Calculated properties

With r2SCAN meta-GGA, we obtain for Hf1 Li2 Mg1 O4 in I4̄m2 a density of 5.97 g/cm³, an energy above competing phases of 14 meV/atom and a cohesive energy of 5.82 eV/atom.
With r2SCAN+rVV10, we obtain for sodium metavanadate in C2/c a magnetic moment of 0.00 μB per atom.
With DFT (PBE), we obtain for PrOsSi3 in I4mm a shear modulus of 64.7 GPa and a Young's modulus of 165 GPa.
Calculations on F6 Lu1 Sc1 in Fm3̄m (element: F) with r2SCAN meta-GGA yield a field gradient Vzz at F of 5.22 10²¹ V/m² and an asymmetry η of the gradient at F of 0.00.
With r2SCAN meta-GGA, we obtain for B6 Ca2 Ir9 in P6/mmm a density of 13.26 g/cm³, a cohesive energy of 6.72 eV/atom and a states at Fermi level of 0.27 per eV per atom.
With DFT (PBE), we obtain for M-fergusonite terbium niobate a volume of 12.8 Å³ per atom. In the lab, it shows a volume of 12.99 Å³/atom (296 K, diffraction).
Calculations on Bi2 Cd1 O6 Ti1 in R3 with an optimally tuned hybrid (PBE-based, with a spin-orbit correction) yield a calculated excess of the least direct gap over the band gap, by the optimally tuned hybrid of 0.08 eV.
With r2SCAN+U, we obtain for MnO(OH)2 in Cm a largest atomic moment of 2.56 μB, a magnetisation of 0.00 T and a lead of parallel spins over the best other order of -2 meV per magnetic atom.
Calculations on Ba1 In2 in P6₃/mmc with r2SCAN meta-GGA yield a shear modulus of 25 GPa and a Young's modulus of 60 GPa.
Calculations on Cs2LiVF6 in I4/mmm with r2SCAN+rVV10 yield a formation energy of -3.23 eV per atom.
Calculations on Ca4 Fe1 O5 in R3̄m with r2SCAN+U yield an energy above competing phases of 27 meV/atom.
With r2SCAN meta-GGA, we obtain for Gd2 Hg1 O4 in P3̄m1 a density of 8.31 g/cm³, an energy above competing phases of -38 meV/atom and a cohesive energy of 5.65 eV/atom.
Calculations on Al1 Ge3 La2 Mn2 in I4̄m2 with r2SCAN meta-GGA yield a volume of 21.2 Å³ per atom.
With r2SCAN+D4, we obtain for WBI2Cl4 in Pmm2 a calculated least direct gap of 1.81 eV.
Calculations on Ge3 Rh1 Th1 in I4mm with r2SCAN meta-GGA yield a magnetic moment of 0.00 μB per atom.
Calculations on Al1 Cu1 Th1 in P6̄2m with r2SCAN meta-GGA yield a shear modulus of 38 GPa and a Young's modulus of 100 GPa.
Calculations on Li1 O2 Ru1 in Pnnm with r2SCAN meta-GGA (remark: the magnetic order is undecided) yield a magnetic moment of 0.04 μB per atom.
Calculations on Be1 Cu1 Sc1 Te3 in R3m with HSE06 hybrid DFT yield a calculated least direct gap of 1.60 eV.
Calculations on YAuIn in P-62m with DFT (PBE) yield a shear modulus of 39.6 GPa and a Young's modulus of 103 GPa.
Calculations on K2NaAlF6 in Fm-3m with r2SCAN, harmonic yield a lowest optical phonon at Γ (negative if imaginary) by r2SCAN of 64 cm⁻¹, a highest phonon at Γ without the LO shift by r2SCAN of 590 cm⁻¹, a lowest phonon among the waves that double the cell (negative if imaginary) by r2SCAN of 68 cm⁻¹, a most imaginary phonon (negative, or 0 if there is none) by r2SCAN of 0 cm⁻¹, a top of the phonon spectrum by r2SCAN of 666 cm⁻¹ and a mean phonon frequency by r2SCAN of 271 cm⁻¹. As measured, it has a highest zone-centre phonon of 590 cm⁻¹ (infrared band).
Calculations on chromium nitride in P6̄m2 with r2SCAN meta-GGA yield a magnetic moment of 0.00 μB per atom.
Calculations on cobalt(II,III) oxide in Cmmm with r2SCAN+U yield a calculated band gap of 0.00 eV.
With r2SCAN+U, we obtain for NiCoF6 in R-3 a largest atomic moment of 1.71 μB, a magnetisation of 0.40 T and a lead of parallel spins over the best other order of 13 meV per magnetic atom.
Calculations on Cr3 Ni1 Sb4 in Fmm2 with r2SCAN meta-GGA yield a volume of 20.0 Å³ per atom.
Calculations on ferric hydroxide in Cc with r2SCAN+rVV10 yield a formation energy of -1.28 eV per atom. Measurements on Fe(OH)3 (phase not stated) find a formation enthalpy of -823 kJ/mol (298 K, precipitate).
Calculations on Ca1 F6 Hf1 in Cmcm with r2SCAN meta-GGA yield a volume of 21.2 Å³ per atom.
Calculations on Cr2 Pb1 S4 in P2/m with r2SCAN+rVV10 yield a formation energy of -0.90 eV per atom.
Calculations on tavorite-type LiV(PO₄)(OH) with r2SCAN meta-GGA yield a magnetic moment of 0.22 μB per atom.
Calculations on Ga2 Gd1 in P6/mmm with r2SCAN meta-GGA yield a shear modulus of 63 GPa and a Young's modulus of 150 GPa.
Calculations on Ag5 Cd2 O6 in P3̄1m with r2SCAN meta-GGA yield a largest atomic moment of 0.28 μB, a magnetisation of 0.17 T, a size of the spin polarisation at Fermi level of 38 % and a lead of parallel spins over the best other order of 6 meV per magnetic atom.
With DFT (PBE), we obtain for lanthanum antimonide in P6₃/mmc a volume of 36.4 Å³ per atom. In the lab, LaSb (Fm-3m) shows a volume of 33.93 Å³/atom (diffraction).
Calculations on As4 Pd7 Rb2 in R3̄m with r2SCAN meta-GGA yield a formation energy of -0.42 eV per atom.